Simulation summary

Within PBEsol, Al₃As₂Sb (space group P3m1) (with the lattice vectors of Ga₃As₂Sb) is found to have a calculated minimum direct band gap of 0.643 eV.
half-Heusler ScNiSb (space group F-43m) was studied in LDA, where its calculated minimum direct band gap equals 1.299 eV.
ordered W₀.₅Mo₀.₅Se₂ (space group P6̄m2) (under biaxial strain of +2% in the (0001) plane) was studied in HSE06@PBE, where its calculated minimum direct band gap equals 1.556 eV. When unstrained W0.5Mo0.5Se2 (alloy, P63/mmc) is measured, the smallest direct gap is 1.56 eV (optical absorption at room temperature).
Cd₂Sc₂InGaO₈ (space group C2/m) (under biaxial strain of -3% in the (010) plane) was studied in PBE, where its calculated minimum direct band gap equals 1.800 eV.
Within PBE0, PbZnO₂ (space group P4/nmm) is found to have a calculated minimum direct band gap of 2.937 eV.
Within GW (G₀W₀@PBE), orthorhombic silicon(IV) selenide (space group Ibam) is found to have a calculated minimum direct band gap of 3.420 eV.
Within LDA, dibarium silicate (space group Pnma) (under 6 GPa pressure) is found to have a calculated minimum direct band gap of 5.061 eV.
In3GaP4 (space group P3m1) was studied in PBEsol, where its calculated minimum direct band gap equals 0.362 eV. In the lab, In0.75Ga0.25P (P63mc) shows a band gap of 1.6 eV (nanostructure, 10 K, photoluminescence assigned to band-to-band emission).
Within GW (G₀W₀@PBE), LaYSc₂O₆ (space group P3m1) is found to have a calculated minimum direct band gap of 5.414 eV.
ordered Ga₀.₇₅Al₀.₂₅N (space group R3̄m) was studied in HSE06, where its calculated minimum direct band gap equals 3.025 eV. When Ga0.75Al0.25N (alloy, P63mc) is measured, the band gap is 3.95 eV (film, 106 nm, 300 K, spectroscopic ellipsometry).
ordered Ge₀.₅Si₀.₅O₂ (space group C222₁) (-1% uniaxial strain parallel to [001]) was studied in HSE06@PBE, where its calculated minimum direct band gap equals 6.313 eV.
Within HSE06, calcium titanium oxide (space group P4mm) is found to have a calculated minimum direct band gap of 4.469 eV. In the lab, CaTiO3 (orthorhombic perovskite, Pnma) shows a smallest direct gap of 3.5 eV (Gamma-Gamma, approximate).
Within GW (G₀W₀@LDA), zincblende carborundum (+1.2% uniaxial strain parallel to [001]) is found to have a calculated minimum direct band gap of 5.706 eV. In the lab, unstrained SiC (3C, F-43m) shows a smallest direct gap of 6.0 eV (298 K).
In₂GaAlS₆ (space group P6̄m2) (under 1 GPa pressure) was studied in HSE06@PBE, where its calculated minimum direct band gap equals 1.113 eV.
Within HSE06@PBE, CaSrSn₂O₆ (space group P4/mmm) is found to have a calculated minimum direct band gap of 4.218 eV.
Within PBE, soda ash (space group C2/m) ((001) plane strained biaxially by +2.4%, remaining dimensions unchanged) is found to have a calculated minimum direct band gap of 3.701 eV.
Within PBEsol, YSc₃GaN₅ (space group Cm) (with the lattice vectors of YSc₃InN₅) is found to have a calculated minimum direct band gap of 1.170 eV.
titanium orthosilicate (space group C2) was studied in revPBE, where its calculated minimum direct band gap equals 3.653 eV.
2H-zinc(II) sulfide ((101̄0) plane strained biaxially by +2%, remaining dimensions unchanged) was studied in HSE06@PBE, where its calculated minimum direct band gap equals 2.939 eV. Measurements on unstrained ZnS (2H, P63mc) find a band gap of 3.91 eV (2 K, gap at Gamma).
Within PBEsol, a two-dimensional (2D) nanosheet of GeBi₂Te₄ is found to have a calculated minimum direct band gap of 1.132 eV.
KSbN₂O₈ (space group R3̄) was studied in HSE06@PBE, where its calculated minimum direct band gap equals 4.007 eV.
Within PBE, InGa₂Al₃N₆ (space group P3m1) (-3% uniaxial strain parallel to [0001]) is found to have a calculated minimum direct band gap of 1.425 eV.
Within HSE06, a two-dimensional (2D) nanosheet of molybdenum(IV) selenide (with the lattice vectors of MoS₂) is found to have a calculated minimum direct band gap of 2.457 eV.
Within GW (G₀W₀@LDA), CuAu-I Ga₀.₅Al₀.₅As (under biaxial strain of -1.5% in the (001) plane) is found to have a calculated minimum direct band gap of 1.382 eV.